First-principles data

With mBEEF, we obtain for Ca2SnO4 (space group I4/mmm) an atomic volume of 14.0 Å³/atom. Experimentally, Ca2SnO4 (Pbam) has a volume of 13.02 Å³/atom (diffraction). Calculations on FePd4Ni4 (space group C2/m) with EAM (force field) yield an atomic volume of 13.0 Å³/atom. With SevenNet-l3i5 (machine-learned potential), we obtain for Sn₃MgS₄ (space group No. 166) an elastic stiffness c44 of 34.13 GPa, a Poisson's ratio (Hill) of 0.327, a polycrystalline P-wave velocity of 4.342 km s⁻¹, a transverse elastic wave velocity in the polycrystal of 2.203 km s⁻¹ and a Debye characteristic temperature from elastic data of 258.0 K. Calculations on Co₂Nb (space group No. 194) (-0.5% uniaxial strain along [0001]) with MACE-MPA-0 (machine-learned potential) yield an atomic volume of 12.8 Å³/atom. In the lab, unstrained Co2Nb (Fd-3m) shows a volume of 12.95 Å³/atom (diffraction). Calculations on AgCo₈ (space group No. 139) with MACE-MPA-0 (machine-learned potential) yield an atomic volume of 11.7 Å³/atom. With PET-MAD-S 1.6 (machine-learned potential), we obtain for Ba₄Sb₂S (space group No. 139) an elastic stiffness c44 of 5.41 GPa and a Poisson's ratio (Hill) of 0.310. Calculations on EuAuBi (space group P63/mmc) (on the lattice of EuCuBi) with HSE06 yield a computed VBM–CBM gap of 0.00 eV. With HSE12s+SOC, we obtain for Pb₂PdAgPt₄ (space group No. 139) a computed VBM–CBM gap of 0.00 eV. Calculations on Sn₂AlNi₉ (space group No. 139) (I4/mmm order with 67% unlike pairs) with PET-OMat-S (machine-learned potential) yield a transverse elastic wave velocity in the polycrystal of 2.958 km s⁻¹ and a Debye characteristic temperature from elastic data of 425.3 K. With r2SCAN, we obtain for CaGeS₂ (space group No. 227) an atomic volume of 21.8 Å³/atom. With MACE-MPA-0 (machine-learned potential), we obtain for Ru₂CaBa₃Se₉ (space group No. 164) (remark: without LO-TO splitting) a highest Γ-point phonon frequency of 242 cm⁻¹. With HSE06+D3(BJ), we obtain for InSbSSe₂ (space group No. 156) (+1% uniaxial strain along [11-20]) a strong-absorption onset (α = 10 μm⁻¹) of 1.928 eV, a 589 nm reflectivity of 45.62 %, a refractive index at a wavelength of 589 nm of 4.971, an imaginary part of the refractive index at 589 nm of 0.954, a refractive index at a wavelength of 193 nm of 1.052 and an imaginary part of the refractive index at 193 nm of 1.918. With HISS+SOC, we obtain for In₂AsAl₂P₅ (space group No. 119) (remark: doubtful) a mean density of states in a window of roughly ±0.2 eV centred on EF of 0.072 states/eV per atom. Calculations on RuV₅ (space group No. 123) with r2SCAN yield a mean density of states in a window of roughly ±0.2 eV centred on EF of 0.907 states/eV per atom. With HSE06, we obtain for MnCuSrGe₂ (space group No. 119) a computed VBM–CBM gap of 0.00 eV. Calculations on Ga2Sn4BiAs (space group Aem2) with PBEsol yield a density of 5.986 g/cm^3, a mean NN distance of 2.682 angstrom, a lattice constant a of 8.912 angstrom, a unit-cell parameter b of 8.877 angstrom and a c of 12.60 angstrom. With r2SCAN, we obtain for CdZnSe₄ (space group No. 14) an atomic volume of 22.8 Å³/atom. With PBEsol, we obtain for BaSrCa2Zn4Sn4 (space group C2/m) a computed VBM–CBM gap of 0.00 eV. With r2SCAN+rVV10, we obtain for VZr₂HfSe₈ (space group No. 10) a mean density of states in a window of roughly ±0.4 eV centred on EF of 0.270 states/eV per atom, a spin polarization around the Fermi energy of 61.38 % and a largest single-site spin moment (m_max) of 1.486 μB. With r2SCAN, we obtain for Hf₂Y₄As₅P (space group No. 8) (+2.4% uniaxial strain along [010], other dimensions held) a mean NN distance of 2.784 angstrom, a shortest bond length from Y to its first coordination sphere of 2.842 angstrom and a longest Y–neighbour distance in the first coordination sphere of 2.921 angstrom. Calculations on Mn₂NbTi (space group No. 123) with SevenNet-0 (machine-learned potential) (remark: without LO-TO splitting) yield a highest Γ-point phonon frequency of 284 cm⁻¹. With PBEsol, we obtain for InNi₂Y₂ (space group No. 71) a heat of formation of -0.51 eV atom⁻¹. With BEEF-vdW, we obtain for Au₂SmLiP₂ (space group No. 164) a net magnetization of 0.90 μ_B/atom. Calculations on BiZnMgSbN₄ (space group No. 7) (+2% biaxial strain in the (001) plane) with mTASK yield a median photon energy hν for optical transitions of 5.825 eV.